Simulation summary

Compound	Symmetry	Case	Method	Remark	Calculated band gap [eV]	measured
anatase HfO₂	#141	-	PBE0@PBE	-	7.02	HfO2 (phase not stated): band gap 5.5 eV (bulk)
BN	-	sheet	PBEsol0	-	6.43	-
In3GaTe4	Pm	-	PBE+D3(BJ)	doubtful: the gap is so narrow that the bands may be crossed or inverted	0.09	-
Ga2AlN3	P3m1	+1.5% biaxial strain in the (0001) plane, other dimensions held	GLLB-SC	-	3.40	Ga2AlN3 (alloy, P63mc): band gap 4.09 eV (film, photoluminescence peak)
monoclinic CdHg₂Zn₅Se₈	#6	keeping the CdHg₂Zn₅S₈ lattice	PBE0@PBE	-	2.45	-
hexagonal Sc₂H₃P₃O₉	#176	-	r2SCAN+D3(BJ)-ATM	-	5.30	-
cubic AuAlGa	#216	-	LDA (VWN)	-	0.00	-
trigonal HgTe	#154	-	GW (G₀W₀@PBE)	-	0.99	HgTe (F-43m): band gap 0 eV (a semimetal, at an unstated temperature)
hexagonal InAlO₃	#194	at 9 GPa	GLLB-SC	-	4.76	-
Ga2AlSb3	Imm2	-	WC	-	0.40	-
orthorhombic Co₇Cu₃	#38	-	PBEsol	-	0.00	-
TaSnSe4	-	sheet, +3% uniaxial strain along a shortest lattice vector	PBEsol	-	0.00	-
monoclinic HfSiN₂O	#4	-	PBE	-	3.63	-
AuSn2In2	C222	-	PBEsol	-	0.00	-
tetragonal Cd₃Zn₃P₄	#111	-	r2SCAN	-	0.00	Zn1.5Cd1.5P2 (alloy, P42/nmc): band gap 1.06 eV (film, 300 K)
cubic LuYAl₂O₆	#225	-	r2SCAN	-	3.52	-
rhombohedral V₃FeSi₄	#146	-	PBEsol	-	0.00	-
HfZrO4	Pc	-	HSE06@PBE	-	5.91	-
tetragonal TaNbCo₆	#123	under biaxial strain of +0.8% in the (001) plane	PBEsol	-	0.00	-
LiMgN	Pnma	-1.5% biaxial strain in the (100) plane	PBE0@PBE	-	4.09	unstrained LiMgN (alloy, Fm-3m): band gap 3.3 eV
orthorhombic Li₂TaNbO₆	#38	under biaxial strain of +4.5% in the (100) plane	HSE06@PBE	-	5.48	-
CsCl-type InSb	-	-	PW91	-	0.00	InSb (zincblende, F-43m): band gap 0.17 eV (300 K)
3C-AlN	-	+2% strain along [001], no Poisson relaxation	r2SCAN	-	3.86	unstrained AlN (zinc blende, F-43m): band gap 5.34 eV (indirect)
orthorhombic tridymite (SiO₂)	#20	(001) in-plane biaxial strain of +2%, no out-of-plane cell relaxation	PBE	-	5.47	unstrained SiO2 (amorphous, fused silica): band gap 8.9 eV